{"compound": "SrMg3SiN4", "space_group": "I41/a", "method": "RPBE", "volume [Å³ per atom]": 13.1, "observed": "volume = 12.40 Å³/atom (293 K, diffraction)"}
{"compound": "half-Heusler TiCoSb", "method": "r2SCAN0", "volume [Å³ per atom]": 17.5}
{"compound": "spinel Co3O4", "method": "AM05", "remark": "in its own antiferromagnetic order", "magnetic moment [μB per atom]": 0.00}
{"compound": "Fe3Al", "space_group": "Fm-3m", "method": "LDA", "remark": "in its own antiferromagnetic order", "magnetic moment [μB per atom]": 0.00, "observed": "saturation moment per atom = 1.3 μB"}
{"compound": "orthorhombic SiSe2", "method": "SCAN", "calculated band gap [eV]": 2.27, "observed": "SiSe2 (phase not stated): band gap = 2.4 eV"}
{"compound": "Na2Te", "space_group": "Fm-3m", "method": "BEEF-vdW, with its ensemble's spread", "formation energy [eV per atom]": -0.96, "observed": "formation enthalpy = -351.3 kJ/mol (298 K)"}
{"compound": "tistarite (Ti2O3)", "method": "BLYP", "isotropic shear modulus [GPa]": 85.8, "isotropic Young's modulus [GPa]": 225, "isotropic Poisson's ratio": 0.313, "elastic constant C11 [GPa]": 319, "elastic constant C12 [GPa]": 142, "elastic constant C13 [GPa]": 149, "observed": "shear modulus = 94.51 GPa (α-Al2O3 type, 296 K, Hill average of single-crystal constants, ultrasonic pulse), Poisson's ratio = 0.303 (α-Al2O3 type, 300 K, Hill average of single-crystal constants, ultrasonic pulse)"}
{"compound": "C40 NbSi2", "space_group": "P6222", "method": "optB86b-vdW", "volume [Å³ per atom]": 14.7, "observed": "volume = 14.60 Å³/atom (diffraction)"}
{"compound": "α-MnMoO4", "method": "vdW-DF-cx", "remark": "in its own antiferromagnetic order", "magnetic moment [μB per atom]": 0.00}
{"compound": "cubic Cr2 Ni1 O4", "space_group": "Fd-3m", "method": "BEEF-vdW", "lattice constant a [Å]": 8.396, "observed": "a = 8.32 Å (H1_1 (spinel type), diffraction)"}
{"compound": "B1 KI", "system": "on the r2SCAN+rVV10 structure", "method": "evGW0", "calculated band gap [eV]": 6.87, "observed": "band gap = 6.3 eV"}
{"compound": "L12 LiAl3", "method": "r2SCAN", "formation energy [eV per atom]": -0.08}